Computed values

When a (010)-oriented surface of Al₂InGa₃Sb₆ [Cm, monoclinic] (19.7 Å thin film) is calculated with r2SCAN meta-GGA, the calculated lowest direct bandgap is 0.772 eV.
We ran r2SCAN+D3(BJ) on an atomically thin sheet of NaNbCl₆ [P2₁/c, monoclinic] (layer count 1) and found that its calculated lowest direct bandgap is 2.620 eV.
We ran PBE0@PBE on a (112̄0)-oriented surface of SrCaSTe [R3m, rhombohedral] (6.6 Å thin film) and found that its calculated lowest direct bandgap is 2.829 eV.
We ran MS2 on a (001) slab of PbSe (thickness of about 9 Å, with substitution of the outermost Pb by Mg) and found that its calculated lowest direct bandgap is 0.901 eV.
When the (11-20) surface of MgHg2STe2 [P3m1] (6.7 Å film) is calculated with PBEsol+D3(BJ), the calculated lowest direct bandgap is 1.109 eV.
When GeSi₂N₄ [P2₁/m, monoclinic] is calculated with PBE0@PBE, the calculated lowest direct bandgap is 5.899 eV.
We ran r2SCAN0 on a (112̄0)-oriented surface of AgCoO₂ [R3̄m, rhombohedral] (8.5 Å thin film) (remark: doubtful: the step to a band edge, which was taken from another method's bands, may not hold here) and found that its calculated lowest direct bandgap is 3.170 eV.
When a (111)-oriented surface of diamond cubic Si (H-capped slab of thickness 15.7 Å) is calculated with LAK, the calculated lowest direct bandgap is 2.402 eV. In the lab, bulk Si (diamond, Fd-3m) shows a smallest direct gap of 3.4 eV (approximate).
When a (110) slab of KF (thickness of about 11 Å, with substitution of the outermost K by Na) is calculated with HSE06 hybrid DFT, the calculated lowest direct bandgap is 6.487 eV.
We ran DFT-LDA on an atomically thin sheet of ordered W₀.₅Mo₀.₅Se₂ [C2/m, monoclinic] (2-layer stack) and found that its calculated lowest direct bandgap is 1.286 eV. Experiment gives bulk W0.5Mo0.5Se2 (alloy, P63/mmc) a smallest direct gap of 1.6 eV (80 K, reflectance).
We ran DFT-LDA on the (010) surface of PbSO3 [P21/m] (8.1 Å film) and found that its calculated lowest direct bandgap is 2.346 eV.
We ran DFT (PBEsol) on a (010)-oriented surface of GaAl₂AsSb₂ [Imm2, orthorhombic] (12.7 Å thin film) and found that its calculated lowest direct bandgap is 0.661 eV.
We ran PBE0@PBE on a (112̄0)-oriented surface of InAl₂P₃ [P3m1, trigonal] (8.0 Å thin film) and found that its calculated lowest direct bandgap is 3.010 eV.
We ran HSE06 hybrid DFT on an atomically thin sheet of GeSb₂Te₄ [R3m, rhombohedral] (layer count 1) and found that its calculated lowest direct bandgap is 0.751 eV.
We ran DFT (PBE) on a (112̄0)-oriented surface of Cd₂PI [P3m1, trigonal] (4.3 Å thin film) and found that its calculated lowest direct bandgap is 2.619 eV.
When a (112̄0)-oriented surface of CdPbSTe [R3m, rhombohedral] (6.3 Å thin film) is calculated with HSE06@PBE, the calculated lowest direct bandgap is 2.659 eV.
We ran r2SCAN+D3(BJ) on an atomically thin sheet of CdCl₂ [R3̄m, rhombohedral] (3-layer stack) and found that its calculated lowest direct bandgap is 4.292 eV. In experiments on bulk CdCl2 (R-3m), the band gap is 6.4 eV (single crystal, near-normal-incidence reflectance).
When a (100)-oriented surface of Ga₃PAs₂ [Pmn2₁, orthorhombic] (7.9 Å thin film) is calculated with HSE06@PBE, the calculated lowest direct bandgap is 1.949 eV.
When tetragonal LaOCl is calculated with BLYP, the calculated lowest direct bandgap is 4.171 eV.
We ran DFT (PBEsol) on the (100) surface of PdSeS [Pca21] (5.8 Å film) and found that its calculated lowest direct bandgap is 0.923 eV. In experiments on bulk PdSeS (alloy, Pbca), the band gap is 0.65 eV.
We ran HSE06@PBE on a (112̄0)-oriented surface of InGaPAs [R3m, rhombohedral] (8.3 Å thin film) and found that its calculated lowest direct bandgap is 1.793 eV.
When α-quartz SiO₂ is calculated with PW91, the calculated lowest direct bandgap is 6.168 eV. Measurements on SiO2 (P42/mnm) find an optical gap of 8.75 eV (single crystal, 290 K, optical absorption threshold).
We ran HSE06@PBE on ordered W₀.₅Mo₀.₅O₃ [Pmc2₁, orthorhombic] and found that its calculated lowest direct bandgap is 3.976 eV.
When hexagonal CdS is calculated with HSE06 hybrid DFT, the calculated lowest direct bandgap is 2.297 eV. Measurements on CdS (P63mc) find a band gap of 2.42 eV (hexagonal).